compound; symmetry; system; theory; remark; result; experimental value
Zr4GaSnC2; P-6m2; -; PET-OMAD-S (machine-learned potential); without LO-TO splitting; highest zone-center phonon frequency 576 cm⁻¹; -
Na2PtBr6 (disodium hexabromoplatinate); R-3; -; rVV10; -; "elastic constant C44 10.41 GPa; highest zone-centre vibration of the computed cell 212.9 cm⁻¹; Poisson's ratio (Hill average) 0.302"; -
Sr4Ti3O10; I4/mmm; biaxially strained by +1% in the (001) plane; LC-ωPBE+SOC; -; theoretical band gap 8.61 eV; Sr4Ti3O10 (I4/mmm): band gap 3.39 eV (film, 49.3 nm, in the basal plane, ellipsometry and reflectivity)
NiAg2Sn2; P-6m2; -; HSE06; -; formation energy -0.05 eV per atom; -
ordered Cd0.75Zn0.25S0.5Te0.5; P3m1; at 6 GPa; PET-MAD-S 1.6 (machine-learned potential); -; volume 25.8 Å³ per atom; -
orthorhombic indium orthovanadate; -; -; PET-OMat-S (machine-learned potential); -; lowest optical phonon at the zone centre (negative if imaginary) 100.1 cm⁻¹; -
ordered Cd0.5Zn0.5CuO2; P-42m; -; r2SCAN; -; volume 11.5 Å³ per atom; -
Rb2Sc2F4Br3Cl; I4mm; biaxially strained by -1.5% in the (001) plane; PBEsol; -; "lowest optical phonon at the zone centre (negative if imaginary) -41.52 cm⁻¹; mean electronic relative permittivity 3.015; long-wavelength refractive index (mean over directions) 1.736; birefringence (extraordinary less ordinary index) 0.191"; -
Sn4Ge2Si3C3; Cm; -; PBEsol; -; bulk modulus 86 GPa; -
Ru3PdAl4; Pmmm; -; HSE06; doubtful: it includes the strain energy of another functional's geometry; formation energy -0.99 eV per atom; -
CuGaSTe; I212121; -; r2SCAN+D3(BJ)-ATM; -; hole mass (harmonic mean over directions) 0.246 m_e; -
Sn2Ge2SSe3; Pm; -; rVV10; -; mean electron effective mass 0.30 electron masses; -
InGa5As6; P3m1; -; MACE-MPA-0+D3(BJ) (machine-learned potential); -; lowest optical phonon at the zone centre (negative if imaginary) 31.72 cm⁻¹; -
SnWS4; P-6m2; -; BEEF-vdW; -; density of states within about 0.2 eV of the Fermi level 0.071 states/eV per atom; -
Sc2PdAu; Fm-3m; -; RPA@r2SCAN; -; formation energy -0.85 eV per atom; -
CV2; P-3m1; -; r2SCAN; -; volume 10.8 Å³ per atom; CV2 (Pbcn): volume 10.99 Å³/atom (diffraction)
SnS; Fm-3m; on the lattice of ZnS; optB88-vdW; without LO-TO splitting; highest zone-center phonon frequency 243 cm⁻¹; -
ZnSiN2; R3m; -1.5% biaxial strain in the (10-10) plane; r2SCAN+D3(BJ); -; theoretical band gap 1.19 eV; -
CaGe2Si2; P63/mmc; -; PBEsol; -; "lowest optical phonon at the zone centre (negative if imaginary) 74.27 cm⁻¹; resistivity from phonons at 300 K (in the basal plane) 37.46 μΩ cm; resistivity from phonons at 300 K (along c) 51.44 μΩ cm; electron-phonon coupling constant λ 0.655; electrons' mean free path at 300 K 5.865 nm"; -
ordered In0.8Ga0.2Sb; Imm2; biaxially strained by -1.2% in the (001) plane; r2SCAN; -; "lattice constant a 4.530 Å; lattice constant b 22.61 Å; lattice constant c 6.535 Å; density 5.645 g/cm³; mean distance to the nearest neighbour 2.756 Å; shortest distance from Sb to its first shell of neighbours 2.655 Å"; -
NaYIn2Br6; R3; -; mTASK; doubtful; hole mass (harmonic mean over directions) 4.125 m_e; -
BaSrF2; R-3m; +3% biaxial strain in the (0001) plane, other dimensions held; PET-MAD-S 1.6 (machine-learned potential); -; "energy relative to the unstrained cell 12.17 meV/atom; mean in-plane stress, positive in tension 2.127 GPa"; -
Au4Mg3In5; P-43m; -; OFR2; -; density of states within about 0.4 eV of the Fermi level 0.366 states/eV per atom; -
TiSi4TaC6; P3m1; -; N12; doubtful: the average over energy may be far from the value at the Fermi level itself, and can even change the other way; density of states within about 0.4 eV of the Fermi level 0.177 states/eV per atom; -
VInO3; R-3; -; CHGNet 0.3.0 (machine-learned potential); -; "elastic constant C44 32.34 GPa; Poisson's ratio (Hill average) 0.382; longitudinal speed of sound in a polycrystal 5.477 km/s; transverse speed of sound in a polycrystal 2.395 km/s; elastic Debye temperature 351.3 K"; -
PbTe (lead monotelluride); P63/mmc; uniaxially strained by -1.6% along [11-20]; SevenNet-l3i5 (machine-learned potential); -; "energy relative to the unstrained cell 0.992 meV/atom; uniaxial stress, positive in tension -0.560 GPa"; -
infinite-layer SrCuO2; P4/mmm; +2.25% [110]/[001] shear strain; HSE06; -; "density of states within about 0.2 eV of the Fermi level 0.140 states/eV per atom; energy relative to the unstrained cell 1.051 meV/atom; shear stress 1.134 GPa"; -
Sn2Sb2STe4; P-3m1; -; LDA; -; bulk modulus 45 GPa; -
ScNi; Pm-3m; -; PET-OMAD-S (machine-learned potential); -; bulk modulus 111 GPa; -
LiZrIrPb; F-43m; -; r2SCAN; doubtful: two programs disagree under PBEsol; mean electron effective mass 0.84 electron masses; -
RbAg2AuS2; C2/m; biaxially strained by +0.8% in the (010) plane; r2SCAN+rVV10; -; "energy relative to the unstrained cell 0.285 meV/atom; mean in-plane stress, positive in tension 0.217 GPa"; -
Y2NiAg; Amm2; +6.75% [001]/[100] shear strain; HSE06; -; theoretical band gap 0.00 eV; -